When tetragonal SrHfO3 (I4/mcm) is calculated with PBE0@PBE, the calculated band gap is 6.7 eV. Experimentally, SrHfO3 (cubic perovskite, Pm-3m) has a band gap of 6.1 eV.

We ran HSE06 hybrid DFT on the (100) Pb3 S1 Se1 Te1 surface (I4mm) (6.5 Å film) and found that its calculated band gap is 0.9 eV.

When a (001)-oriented surface of stishovite (SiO2) (P42/mnm) (4.0 Å film) is calculated with PBE+D3(BJ), the calculated band gap is 2.0 eV. As measured, bulk SiO2 (P42/mnm) has an optical gap of 8.75 eV (single crystal, 290 K, optical absorption threshold).

When the (100) As2 Ga2 In1 P1 surface (Imm2) (6.1 Å film) is calculated with HSE06@PBE, the calculated band gap is 0.9 eV.